First-principles data

rubidium strontium cadmium sulfide (Rb2SrCd2S4) (C2/m, #12) was studied in DD-RSH-CAM, where its computed energy gap equals 3.62 eV. Within GGA-PBEsol, intermetallic TaCuAl (Imma, #74) is found to have a computed energy gap of 0.00 eV. yttrium silver telluride (YAgTe2) (P-3m1, #164) was studied in WC, where its computed energy gap equals 0.29 eV. Within GGA-PBEsol, Ge1 K1 P1 (P3m1, #156) is found to have a computed energy gap of 0.71 eV. Cd2 H1 N1 (R-3m, #166) was studied in DFT-LDA, where its computed energy gap equals 0.00 eV. L12 VNi3 (Pm-3m) was studied in HSE06 hybrid DFT, where its computed energy gap equals 0.00 eV. Within MS-PBEl, intermetallic Ni4NbWAl6 (C2/m, #12) is found to have a computed energy gap of 0.00 eV. yttrium lutetium aluminum oxide (YLuAl2O6) (R-3, #148) was studied in DD-RSH-CAM, where its computed energy gap equals 8.10 eV. Within WC, Hg2 Mg1 Se2 Te1 (Imm2, #44) is found to have a computed energy gap of 0.00 eV. vacancy-ordered double perovskite Cs2TeBr6 (Fm-3m, #225) was studied in r2SCAN meta-GGA, where its computed energy gap equals 2.25 eV. Measurements on it find an optical gap of 2.2 eV (optical). intermetallic ScRhCu4 (F-43m, #216) was studied in HISS, where its computed energy gap equals 0.00 eV. LiAgS (Pmn21) was studied in HSE06 hybrid DFT, where its computed energy gap equals 1.93 eV. rubidium yttrium scandium selenide (Rb2YScSe4) (P2/m, #10) was studied in DD-r2SCANH, where its computed energy gap equals 3.12 eV. Within DD-r2SCANH, Hf2 S4 Se2 Sn1 (P-3m1, #164) (strained +3.6% in shear between [0001] and [1-100]) is found to have a computed energy gap of 1.48 eV. As1 Bi2 Ga5 P2 (C2, #5) was studied in HSE06 hybrid DFT, where its computed energy gap equals 0.58 eV. Within HSE12s, Cr3Si-type Mo3Pt is found to have a computed energy gap of 0.00 eV. Experiment gives Mo3Pt (Pm-3n) a band gap of 0 eV (A15, a metal, no gap). Within HSE06 hybrid DFT, ordered Sc0.75Al0.25N (Pmmn, #59) is found to have a computed energy gap of 1.23 eV. Within HSE06 hybrid DFT, aluminum niobium oxide (AlNbO4) (I-4m2, #119) ((001)-plane biaxial strain: -1%) is found to have a computed energy gap of 3.02 eV. HfSi2 (P6222) was studied in HISS, where its computed energy gap equals 0.00 eV. In the lab, HfSi2 (Cmcm) shows a band gap of 0 eV (metallic, no gap). Mg1 S2 Se1 Zn2 (I-4m2, #119) was studied in HSE06 hybrid DFT, where its computed energy gap equals 3.19 eV. Within GW (G0W0@PBEsol), Cd4 Pb1 Se3 Te2 (Cm, #8) is found to have a computed energy gap of 2.01 eV. Within SG4, Be1 Cd3 Se2 Te2 (Fmm2, #42) is found to have a computed energy gap of 0.88 eV. Cs3 H1 O4 S1 (P-43m, #215) (fixed Cs3SO4F cell) was studied in DD-RSH-CAM, where its computed energy gap equals 5.73 eV. Within HSE06+D3(BJ), rhombohedral WS2 is found to have a computed energy gap of 1.35 eV. Experiment gives WS2 (R3m) an optical gap of 2.07 eV (3R).